First-principles data

At the DFT-PBEsol level, SrPbO3 (C2/m) shows a hole effective mass (harmonic mean over directions) of 1.870 m_0, a G_VRH of 20.84 GPa, an aggregate Young's modulus Y (VRH) of 58.08 GPa, a maximum zone-centre phonon frequency ω_max of the modelled cell of 585.5 cm-1, a VRH Poisson's ratio of 0.393 and a longitudinal wave velocity of the polycrystalline aggregate of 4.124 km s⁻¹. At the DFT-r2SCAN level, Cs3FCl2 (P-3m1) (remark: doubtful) shows a hole effective mass (harmonic mean over directions) of 2.603 m_0. At the DFT-PBEsol level, Ga₂O₅SrZn (C2, #5) (remark: doubtful) shows a hole effective mass (harmonic mean over directions) of 2.873 m_0. At the LAK level, ordered In₀.₈Al₀.₂N (I4̄m2, #119) shows a hole effective mass (harmonic mean over directions) of 0.256 m_0. According to DFT-PBEsol, InLiS₂ (R3̄m, #166) (remark: doubtful) has a hole effective mass (harmonic mean over directions) of 0.690 m_0. At the DFT (LDA) level, GaNaSi (P6₃/mmc, #194) (remark: doubtful: the gap is so narrow that the bands may be inverted) shows a hole effective mass (harmonic mean over directions) of 0.166 m_0. At the LAK level, CeO₄Sn (P4/nmm, #129) (superlattice period 2 + 2) shows a hole effective mass (harmonic mean over directions) of 1.427 m_0. According to DFT-PBEsol, GaAlPSb (Pmc21) (remark: doubtful: the gap is so narrow that the bands may be inverted) has a hole effective mass (harmonic mean over directions) of 0.186 m_0. According to DFT-PBEsol, Ba₂GeO₆Ti (Fm3̄m, #225) (remark: doubtful) has a hole effective mass (harmonic mean over directions) of 1.083 m_0. At the WC level, ClPbTeTl (R3m, #160) shows a hole effective mass (harmonic mean over directions) of 0.449 m_0. At the LMBJ level, BeCdHgO₃ (Imm2, #44) shows a hole effective mass (harmonic mean over directions) of 0.787 m_0. According to vdW-DF-cx, O₆SiSn₂Zr (R3, #146) has a hole effective mass (harmonic mean over directions) of 0.479 m_0. At the MS0 level, SrCa3Ge2O8 (Pm) shows a hole effective mass (harmonic mean over directions) of 2.327 m_0. At the DFT-r2SCAN level, GeMgN₂ (R3̄m, #166) shows a hole effective mass (harmonic mean over directions) of 0.685 m_0. At the DFT (LDA) level, Br₄InNa (I4̄, #82) (remark: doubtful) shows a hole effective mass (harmonic mean over directions) of 1.405 m_0. At the DFT-PBEsol level, LaAlB2O6 (R-3) shows a hole effective mass (harmonic mean over directions) of 2.566 m_0, a G_VRH of 58.15 GPa, an aggregate Young's modulus Y (VRH) of 155.6 GPa, a C11 of 331.1 GPa and a C12 of 125.0 GPa. According to rVV10, Br₂ClSc (C2/m, #12) has a hole effective mass (harmonic mean over directions) of 1.105 m_0, a G_VRH of 8.01 GPa, an aggregate Young's modulus Y (VRH) of 20.58 GPa, a maximum zone-centre phonon frequency ω_max of the modelled cell of 309.9 cm-1 and a VRH Poisson's ratio of 0.285. According to DFT-r2SCAN, ordered Si₀.₁Ge₀.₉ (I4̄m2, #119) has a hole effective mass (harmonic mean over directions) of 0.076 m_0. According to DFT-PBEsol, CdK₄P₂ (R3̄m, #166) (lattice fixed to that of K₄CdAs₂) has a hole effective mass (harmonic mean over directions) of 2.246 m_0. According to DFT-r2SCAN, CuGe₃NiO₈ (Cm, #8) (remark: doubtful) has a hole effective mass (harmonic mean over directions) of 6.087 m_0. According to DFT (LDA), Mg5VO6 (C2/m) (remark: doubtful) has a hole effective mass (harmonic mean over directions) of 4.726 m_0. According to SCAN, ordered AlAs₀.₆Sb₀.₄ (Imm2, #44) has a hole effective mass (harmonic mean over directions) of 0.308 m_0. According to rVV10, C₂CoN₂S₂ (P1̄, #2) has a hole effective mass (harmonic mean over directions) of 1.410 m_0, a G_VRH of 13.59 GPa, an aggregate Young's modulus Y (VRH) of 35.49 GPa, a maximum zone-centre phonon frequency ω_max of the modelled cell of 2112 cm-1, a maximum spin magnetic moment on a single atom of 0.871 Bohr magnetons and a VRH Poisson's ratio of 0.306. In the lab, C2CoN2S2 (C2/m) shows an ordered moment of 3.02 μB (for Co, at 1.5 K, by neutron diffraction, on a powder). According to AM05, KNa2ZnH5 (Immm) has a hole effective mass (harmonic mean over directions) of 0.476 m_0.